Calculated properties

At the DFT (r2SCAN) level, Hf4Nb3C6 in R-3m, no. 166 shows a formation energy of -0.58 eV per atom. At the DFT (LDA) level, Pb3ZnSTe3 in R3m, no. 160 shows a formation energy of -0.25 eV per atom. According to DFT (PBEsol), LaNi2N4 in I41/a, no. 88 has a density of states within about 0.4 eV of the Fermi energy of 0.953 states/eV per atom, a Hill shear modulus of 22.34 GPa, a Young's modulus E in the Hill approximation of 63.74 GPa, a C11 of 167.4 GPa, a C12 of 92.65 GPa and a C13 of 145.3 GPa. In experiments on GaTe0.5Se0.5 (alloy, monoclinic, C2/m), the band gap is 1.8 eV (nanostructure, photoluminescence). According to evGW0@r2SCAN, Ga2TeSe in P-3m1, no. 164 has a theoretical Eg^dir of 1.669 eV. According to DFT (LDA), TaCl3Br in C2/m, no. 12 has a Hill shear modulus of 11.70 GPa, a Young's modulus E in the Hill approximation of 30.60 GPa and a Poisson's ratio (Hill) of 0.307. At the DFT (PBEsol) level, Pb2STe in R-3m (R-3m order with 25% unlike pairs) shows a mean atomic volume of 29.3 Å3/atom. At the DFT (r2SCAN) level, TaRe2Ga in P4/mmm shows a density of 16.95 g cm⁻³, a ⟨dNN⟩ of 2.708 angstrom, a lattice parameter a of 4.342 angstrom, a c of 3.239 angstrom and an average distance from the Re site to its 14 nearest neighbors of 2.887 angstrom. According to hybrid DFT (HSE06), CdZnTe2 in Amm2, no. 38 has a density of states within about 0.2 eV of the Fermi energy of 0.167 states/eV per atom and an average electron speed at the Fermi level of 5.521 10⁵ m/s. At the DFT (PBEsol) level, Ti3Nb4N7 in R-3m, no. 166 (under an applied pressure of 3 GPa) shows a mean atomic volume of 9.9 Å3/atom. According to DFT (r2SCAN), In2AlBAs4 in Amm2, no. 38 (with the lattice vectors of In2AlBP4) has a median optical transition energy E_med of 4.411 eV. According to rev-vdW-DF2, ScPo in P63/mmc, no. 194 has a lowest ω_opt(Γ) (< 0 if imaginary) of 70.11 1/cm. At the SevenNet-l3i5 (machine-learned potential) level, Sc3SnP2 in P63/mmc shows a lowest ω_opt(Γ) (< 0 if imaginary) of 43.75 1/cm. According to LDA (VWN), NaCuIn2Se4 in Ama2 (remark: doubtful: it includes the strain energy of another functional's geometry) has a relative energy E_rel (reference: I-42m ordering) of 59.87 meV atom⁻¹. At the HSEsol level, TaW4Cr4 in I4/mmm, no. 139 (+2% equibiaxial strain in (001)) shows a mean atomic volume of 14.2 Å3/atom. At the GFN1-xTB (tight binding) level, In2Ga3Al3As8 in P3m1 shows a mean atomic volume of 23.4 Å3/atom. According to DFT (PBEsol), Mn2In3 in P4/m, no. 83 (remark: not the ground state) has a mean atomic volume of 17.9 Å3/atom. According to hybrid DFT (HSE06), TaMo6Cr in C2/m, no. 12 (C2/m-ordered) has a theoretical energy band gap of 0.00 eV. According to DFT (r2SCAN), Mn5Au7 in C2/m has a formation energy of -0.28 eV per atom. At the r2SCAN-L level, Fe4Co6Pd5Pt in P-1, no. 2 (remark: doubtful: it includes the strain energy of another functional's geometry) shows a formation energy of 0.07 eV per atom. According to DFT (r2SCAN), YScSe in P4/nmm, no. 129 has a density of states within about 0.2 eV of the Fermi energy of 0.762 states/eV per atom, a Hill shear modulus of 49.75 GPa, a Young's modulus E in the Hill approximation of 122.7 GPa, a C11 of 129.5 GPa, a C12 of 64.36 GPa and a C13 of 40.69 GPa. According to BEEF-vdW, Ti2Co3Sn2 in R3m, no. 160 has a net magnetization of 0.14 μ_B/atom. According to PET-OMat-S (machine-learned potential), Ti4RuAu in P4/mmm, no. 123 has a formation energy of -0.43 eV per atom. According to DFT (PBEsol), FeCoB2 in Pmc21, no. 26 (remark: doubtful: the average over energy may be far from the value at the Fermi level itself, and can even change the other way) has a density of states within about 0.2 eV of the Fermi energy of 0.576 states/eV per atom. At the SevenNet-l3i5 (machine-learned potential) level, ZnIrH6 in R-3, no. 148 (remark: doubtful: it relaxed to a cell whose proportions differ from the given one's by over 8%; without LO-TO splitting) shows a highest-frequency Γ mode without LO–TO splitting of 1887 1/cm.